We ran r2SCAN meta-GGA on marcasite-type iron diselenide (under 2 GPa) and found that its computed direct gap E_g,dir is 1.315 eV. When ScGaN2 (scandium gallium nitride) (P3m1, #156) ((0001)-plane biaxial strain: +3%) is calculated with DFT (PBEsol), the out-of-plane strain ε_⊥ for the (0001) orientation is -4.519 %. We ran PET-OMAD-S (machine-learned potential) on SrMg2Si2 (strontium magnesium silicide) (P-3m1, #164) (remark: without LO-TO splitting) and found that its top zone-centre optical mode is 268 1/cm. When YGa2 (P6/mmm) is calculated with SCAN, the mean density of states in a window of roughly ±0.2 eV centred on E_F is 0.368 states/eV per atom and the Fermi velocity averaged over the Fermi surface is 6.982 10⁵ m/s. When TaNbC2 (tantalum niobium carbide) (P-6m2, #187) is calculated with SevenNet-l3i5 (machine-learned potential), the formation energy from the elements is -0.17 eV/atom. When B2 ZnY (Pm-3m, #221) is calculated with MACE-MPA-0 (machine-learned potential), the average volume per atom is 22.9 A^3/atom. In the lab, it shows a volume of 22.56 Å³/atom (diffraction). When B1 scandium monosulphide is calculated with vdW-DF-C09, the average volume per atom is 17.2 A^3/atom. In experiments on it, the volume is 17.23 Å³/atom (diffraction). When platinum (Fm-3m, #225) is calculated with DFT (PBE), the bulk modulus is 250 GPa. Experimentally, Pt (Fm-3m) has a bulk modulus of 278 GPa (compressibility).